Calculated properties

| Compound | Space group | System | lab value | Method | Remark | Result |
|---|---|---|---|---|---|---|
| ordered HfNCl₀.₅Br₀.₅ | No. 25 | - | - | r2SCAN meta-GGA | - | computed bandgap 2.20 eV |
| ScLuAl2O6 | P21/c | at 6 GPa | - | DFT (PBEsol) | - | average volume per atom 10.5 Å3/atom |
| K₂Sn₂Si₂O₇ | No. 164 | - | - | DFT (PBE) | - | average volume per atom 16.5 Å3/atom |
| B2 NbRu | No. 221 | - | - | RPBE | without LO-TO splitting | top zone-centre optical mode 118 cm⁻¹ |
| In4GaAs2Sb3 | I-4m2 | - | - | SevenNet-0 (machine-learned potential) | - | average volume per atom 32.3 Å3/atom |
| Co₃Ni₂Si₁₀ | No. 71 | +1.2% [001]/[100] shear strain | - | DFT (PBE) | - | mean nearest-neighbour distance 2.315 Å; minimum first-shell distance around Co 2.308 Å; maximum distance from Co to its first-shell neighbors 2.323 Å |
| CaPbHf₂O₆ | No. 123 | - | - | DFT (PBEsol) | - | lowest optical-branch frequency at the BZ center (negative for an imaginary mode) -142.3 cm⁻¹ |
| RuCo₃PtSi₁₀ | No. 8 | P = 12 GPa | - | DFT-LDA | - | computed bandgap 0.00 eV |
| ZnIn6SiN8 | Pm | - | - | MACE-MPA-0+D3(BJ) (machine-learned potential) | - | bulk modulus B0 116 GPa |
| CoNi | No. 129 | - | - | DFT (PBEsol) | - | average volume per atom 10.4 Å3/atom |
| LiCuCl₂ | No. 166 | P = 9 GPa | - | DFT-LDA | - | computed Eg^dir 2.657 eV |
| Bi2Te3 | - | sheet | - | DFT (PBE) | - | E_vac − E_VBM 5.44 eV |
| LiBS₂ | No. 160 | constrained to the LiBSe₂ lattice | - | r2SCAN meta-GGA | - | computed Eg^dir 1.011 eV |
| MgZn₅O₆ | No. 156 | (0001) biaxial strain, ε = +2% | - | DFT (PBEsol) | - | computed bandgap 0.94 eV |
| ordered InSb₀.₂₅As₀.₇₅ | No. 215 | (001) biaxial strain, ε = +1% | - | GFN1-xTB (tight binding) | - | strain energy per atom 0.588 meV atom⁻¹; mean in-plane normal stress in the tension-positive convention 0.325 GPa |
| TaS2 | - | sheet, +1% biaxial strain in its plane | - | PET-OMat-S (machine-learned potential) | without LO-TO splitting | top zone-centre optical mode 390 cm⁻¹ |
| Ag₆SnSb | No. 25 | - | - | DFT (PBE) | - | average volume per atom 19.6 Å3/atom |
| SnSSe | - | 2D sheet | - | WC | doubtful | E_vac − E_VBM 6.33 eV |
| Sn2GeTe3 | P-3m1 | - | - | DFT (PBE) | - | lattice parameter a 4.423 Å; unit-cell parameter c 10.87 Å; calculated density 6.249 g/cc; mean nearest-neighbour distance 3.108 Å; minimum first-shell distance around Te 3.037 Å; maximum distance from Te to its first-shell neighbors 3.181 Å |
| MgAg | No. 221 | - | - | r2SCAN meta-GGA | - | DOS within ~0.2 eV of EF 0.265 states/eV per atom; average Fermi velocity 13.78 10⁵ m/s |
| TaNb3CB3 | R3m | - | - | DFT (PBE) | - | average volume per atom 12.0 Å3/atom |
| BeCdSi2P4 | I-4 | at 4 GPa | - | HSE06@PBE | - | computed bandgap 1.99 eV |
| ordered Mn₂In₀.₅Al₀.₅B₂ | No. 65 | treated as non-magnetic | - | AM05 | doubtful: it includes the strain energy of another functional's geometry | energy referenced to the solution from a ferromagnetic initial guess 0.05 meV per Mn atom |
| beta-TeO₃ | - | (0001) biaxial strain, ε = -3% | unstrained TeO3 (VF3-type rhombohedral (phase I, beta-TeO3), R-3c): band gap = 3.25 eV (powder) | GW (G0W0 from PBE) | - | computed bandgap 2.82 eV |